Computed values

| Compound | Space group | Method | Calculated E_gap [eV] | measured |
|---|---|---|---|---|
| NbAlY₂O₇ | Cm | HSE06 hybrid DFT | 5.7 | - |
| Rb2Ga12Se13 | P1 | HSE06 hybrid DFT | 2.6 | - |
| La2GeF2 | P-3m1 | DD-r2SCANH with spin-orbit coupling | 0.8 | - |
| TiZnBi₂O₆ | R3 | HSE06 hybrid DFT | 4.1 | - |
| ZnH₂S₂O₈ | P2₁/c | HSE06 hybrid DFT | 7.1 | - |
| KGeIF₂ | P2₁/m | HSE06 hybrid DFT | 4.0 | - |
| BiCs₃O₄ | Pnma | HSE06 hybrid DFT | 3.6 | - |
| Hg₂PO₃F | Cm | HSE06 hybrid DFT | 3.5 | - |
| Sr₃As₁₁P₃ | P2₁ | HSE06 hybrid DFT | 1.8 | - |
| Na2TiO3 | C2/c | HSE06 hybrid DFT | 5.0 | - |
| Cd₄KAs₃ | P4/mmm | r2SCAN+rVV10 | 0.3 | - |
| AsTeI | R3m | HSE06+D3 | 1.3 | - |
| 2H-WSe2 | P63/mmc | DD-r2SCANH with spin-orbit coupling | 1.4 | band gap 1.2 eV (2H, bulk, indirect) |
| Tl2HgF2 | I4/mmm | HSE06 hybrid DFT | 2.2 | - |
| Ga₃Cs | I4̄m2 | HSE06 hybrid DFT | 0.5 | - |
| TiBaS₃ | Cmc2₁ | HSE06 hybrid DFT | 0.5 | TiBaS3 (quasi-1D hexagonal, P63cm): band gap 0.28 eV (optical absorption) |